Computed values

Within DFT (LDA), bcc Rb is found to have a bulk modulus of 7 GPa. As measured, it has a bulk modulus of 2.5 GPa (bcc).
Within DFT (LDA), ordered W0.25Mo0.75N (P-3m1) (uniaxial strain ε = +2% along [1-100]) is found to have a lattice constant a of 2.854 Å, a lattice constant c of 11.21 Å, a density of 11.23 g/cm³, a mean distance to the nearest neighbour of 2.148 Å, a shortest distance from N to its first shell of neighbours of 2.144 Å and a longest distance from N to its first shell of neighbours of 2.172 Å.
SiCO4 (Cc) was studied in SevenNet-l3i5 (machine-learned potential), where its formation energy equals -1.80 eV/atom.
ScCdS2Cl (P2/m) was studied in DFT (r2SCAN), where its mean electron effective mass equals 0.70 m_e.
Al2Ni2CoTi (Amm2) (uniaxial [010] strain of +1.6%, laterally clamped) was studied in EAM (force field) (remark: doubtful: it relaxed to a cell whose proportions differ from the given one's by over 8%), where its energy relative to the unstrained cell equals 1.718 meV/atom and its uniaxial stress, positive in tension equals 2.373 GPa.
Within MACE-MPA-0 (machine-learned potential), MoP (I41md) (at the lattice parameters of TaP) is found to have a lowest optical phonon at the zone centre (negative if imaginary) of 104.1 cm⁻¹.
Within PW91, Li8SnO6 (P63cm) is found to have a computed smallest direct gap of 2.592 eV.
Within DFT-PBEsol, an atomically thin sheet of Nb2VTaS8 is found to have a work function of 5.45 eV.
A sheet of MnBr2 (on the lattice of MnCl2) was studied in PBEsol+U, where its computed band gap equals 2.66 eV.
Within DFT-PBEsol, PdCo (P-6m2) (at the lattice parameters of CoCu) is found to have a net magnetic moment of 1.01 μB/atom. Measurements on unstrained PdCo (alloy, Fm-3m) find a saturation moment per atom of 1.165 μB (magnetic induction).
An atomically thin sheet of ordered SnS0.5Se1.5 was studied in MS2 (remark: doubtful: it includes the strain energy of another functional's geometry), where its formation energy equals -0.42 eV/atom.
TaNbW2 (C2/m) (C2/m order with 67% unlike pairs) was studied in PET-OMat-S (machine-learned potential), where its formation energy equals -0.04 eV/atom.
Within MACE-MPA-0 (machine-learned potential), TiZrSn2O6 (Amm2) is found to have a volume of 15.2 Å³/atom.
Ga3AlO6 (Cm) (+1.6% biaxial strain in the (001) plane) was studied in DFT-PBEsol, where its longest distance from Ga to its first shell of neighbours equals 2.111 Å and its strain normal to the (001) plane equals -0.914 %.
Within DFT (r2SCAN), Pd3Sb (I-4) (remark: doubtful: it includes the strain energy of another functional's geometry) is found to have a formation energy of -0.36 eV/atom.
Within DFT-PBE, InCuPt2 (P4/mmm) (uniaxial strain ε = +2% along [100]) (remark: doubtful) is found to have a mean Fermi velocity of 5.662 10⁵ m/s.
InScO3 (R3c) (pressure: 9 GPa) was studied in MACE-MPA-0+D3(BJ) (machine-learned potential), where its volume equals 11.8 Å³/atom.
Nb3Si (Pm-3m) was studied in DFT (r2SCAN), where its density of states within about 0.2 eV of the Fermi level equals 0.975 states/eV per atom.
FeNi3 (R-3m) (uniaxial strain ε = +1% along [11-20]) was studied in DFT-PBEsol, where its net magnetic moment equals 1.07 μB/atom. Experimentally, unstrained Fe0.25Ni0.75 (Pm-3m) has a saturation moment per atom of 1.22 μB (single crystal, 300 K, atomically ordered, volume magnetization).
Within DFT (r2SCAN), β1-Ni3Si (pressure: 10 GPa) is found to have a mean Fermi velocity of 1.772 10⁵ m/s.
LiKTe (P4/nmm) (+1.5% biaxial strain parallel to (001)) was studied in rev-vdW-DF2 (remark: doubtful), where its hole mass (harmonic mean over directions) equals 0.529 m_e.
Within DFT (r2SCAN), Mo2WZrN4 (P2/m) (uniaxial strain ε = +3% along [010]) is found to have a density of states within about 0.2 eV of the Fermi level of 0.446 states/eV per atom, an energy relative to the unstrained cell of 11.05 meV/atom and a uniaxial stress, positive in tension of 11.14 GPa.
Within DFT (r2SCAN), Ru2CoPdSi8 (R-3m) (remark: doubtful: it includes the strain energy of another functional's geometry) is found to have a formation energy of -0.28 eV/atom.
Ga3AlAs4 (I-42m) (+0.5% biaxial strain in the (100) plane) was studied in HSE06@PBE, where its computed smallest direct gap equals 1.506 eV. Experimentally, Ga0.75Al0.25As (alloy, F-43m) has a band gap of 1.81 eV (film, 300 K, direct, reflectivity).
NaCl-type ScAs was studied in DFT-PBE, where its lattice constant a equals 5.489 Å, its density equals 4.815 g/cm³ and its mean distance to the nearest neighbour equals 2.744 Å. In experiments on ScAs (Fm-3m), a = 5.464 Å (rock salt (NaCl-type), 300 K, powder XRD).
Within DFT (LDA), an atomically thin sheet of ordered MoS0.5Se1.5 (uniaxially strained by +0.8% along a shortest lattice vector) (remark: doubtful) is found to have an electron affinity of 3.76 eV.
Within DFT-PBEsol, GaAgS2 (Amm2) is found to have a density of states within about 0.4 eV of the Fermi level of 0.215 states/eV per atom and a highest zone-centre vibration of the computed cell of 307.3 cm⁻¹.
Within DFT (LDA), SnGe3Se4 (Pm) (+1.5% uniaxial strain along [010], other dimensions held) is found to have an energy relative to the unstrained cell of 1.358 meV/atom and a uniaxial stress, positive in tension of 1.394 GPa.
Within HSE06@PBE, an atomically thin sheet of ordered Sn0.5Ge0.5S2 is found to have an ionization energy of 7.13 eV.
Within MACE-MPA-0 (machine-learned potential), HfNiZn5 (P4/mmm) is found to have a formation energy of -0.19 eV/atom.
α-MgCl2 (R-3m) (+2% biaxial strain parallel to (0001)) was studied in PBE+D3(BJ), where its energy relative to the unstrained cell equals 4.454 meV/atom and its mean in-plane stress, positive in tension equals 1.602 GPa.
Within DFT-PBEsol, ordered Ga0.5Al0.5As (R3m) (-1.6% biaxial strain parallel to (0001)) (remark: doubtful) is found to have a static dielectric constant of 13.3.